Computed values

1. NiAs-type MgTe (P63/mmc): G0W0 from r2SCAN (with r2SCAN's spin-orbit coupling added) calculated least direct gap by G0W0 with spin-orbit coupling 3.16 eV, calculated excess of the least direct gap over the band gap by G0W0 with spin-orbit coupling 1.33 eV
2. tetragonal BaSc4Fe2Sb2 (P4/mmm, tetragonal): DFT (r2SCAN) shear modulus 28 GPa, Young's modulus 71 GPa
3. triclinic Ti8SnGe16O47 (P1, triclinic): hybrid DFT (HSE06) calculated band gap 2.67 eV
4. orthorhombic CuAl3PN5 (C222_1, orthorhombic): hybrid DFT (HSE06) bulk modulus in HSE06 218 GPa, shear modulus in HSE06 124 GPa, Young's modulus in HSE06 313 GPa
5. PtSbP (P213), (210) surface: DFT (r2SCAN) surface energy 1.35 J/m²
6. La2TiO5 (Pnma): hybrid DFT (HSE06) formation energy -3.54 eV per atom
7. orthorhombic Mg2OSe (Pmmn, orthorhombic): DFT (r2SCAN) density 3.95 g/cm³, energy above competing phases 71 meV/atom, cohesive energy 4.35 eV/atom
8. Ta2NiRhB2 (Pmn21), (011) surface, no spin: DFT (r2SCAN) surface energy 3.01 J/m²
9. monoclinic Ca4Ta2O9 (P2_1/c, monoclinic): DFT (r2SCAN) energy above competing phases -32 meV/atom
10. 2H-CrS2 (P63/mmc), (0001) surface: r2SCAN+rVV10 ionization energy 6.31 eV
11. Y2NiS (Cmcm): DFT (r2SCAN) density 5.34 g/cm³, energy above competing phases 9 meV/atom, cohesive energy 5.28 eV/atom, states at Fermi level 0.66 per eV per atom
12. orthorhombic CuHg2Te2I (Cmc2_1, orthorhombic): hybrid DFT (HSE06) calculated band gap 1.00 eV
13. tetragonal silver sulfide (Ag2S) (P4_32_12, tetragonal): DFT (r2SCAN) volume 20.3 Å³ per atom; vs observed: Ag2S (P21/c): volume 17.97 Å³/atom (diffraction)
14. VFe3B4 (Pmm2), dilute Cu solute: DFT (r2SCAN) heat of solution of Cu 0.94 eV, heat of solution of Cu at saturation 0.94 eV, change of volume by one atom of Cu -0.4 Å³, excess of the heat at saturation over that from the element 0.00 eV
15. monoclinic LiCuO2 (C2/c, monoclinic): r2SCAN+U shear modulus 56 GPa, Young's modulus 138 GPa
16. tetragonal SrLaAlGeO6 (P4mm, tetragonal): DFT (PBEsol) volume 10.9 Å³ per atom